TM gives ScSeS (C2/m, No. 12) (remark: doubtful: it includes the strain energy of another functional's geometry) a formation energy of -1.57 eV per atom. r2SCAN meta-GGA predicts that the Zr2Ru3PdSi3 (010) surface (Amm2, No. 38) (10.9-Å-thick slab) has a work function of 3.73 eV. HSE06 hybrid DFT gives Sr4In2Au6Sn7Ge (I-42m) a theoretical band gap of 0.00 eV. r2SCAN+D4 predicts that Ga6Al2P7Sb (P1, No. 1) has a theoretical widest gap near the Fermi level of 1.071 eV and a theoretical gap between filled and empty levels of 1.071 eV. SOGGA predicts that the YBiV2O8 (100) surface (I-4m2, No. 119) (7.2-Å-thick slab) has a theoretical band gap of 3.20 eV. In experiments on bulk Bi0.5Y0.5VO4 (alloy, I41/amd), the band gap is 2.7 eV (diffuse reflectance onset). DFT (PBEsol) gives Mg3LaY2Ag3 (Amm2) a density of states within about 0.4 eV of the Fermi level of 0.853 states/eV per atom and an energy of mixing from MgLaAg and MgYAg in the P-62m structure of 5.427 meV/atom. r2SCAN+rVV10 predicts that S replacing O in RaSrNiWO6 (F-43m, No. 216) (site fraction 1/24) (remark: not the ground state; doubtful: it includes the strain energy of another functional's geometry) has a substitution energy of 3.86 eV. PET-OMat-S (machine-learned potential) predicts that the (11-20) surface of Cd2Zn3S2Te3 (R3m) (4.2 Å film) has a surface energy of 0.14 J/m². HSE06 hybrid DFT predicts that AgCu6 (R-3, No. 148) has a density of states within about 0.4 eV of the Fermi level of 0.227 states/eV per atom. r2SCAN meta-GGA gives ZnGa6SnN8 (Pm) a lattice constant a of 5.580 Å, a lattice constant b of 3.232 Å and a lattice constant c of 10.54 Å. DFT (PBEsol) gives a neutral Sb self-interstitial in Ca3SbBr3 (Pm-3m, No. 221) (calculated in a cell of 28 atoms) (remark: doubtful: the moment doesn't fit the electron count, so bands are partly filled on this k-mesh) a net spin moment of the cell of 0.852 μB and a largest spin moment on one atom of 0.187 μB. HISS+SOC predicts that the high-temperature La2WO6 (010) surface (8.8-Å-thick slab) has an electron affinity of 2.62 eV.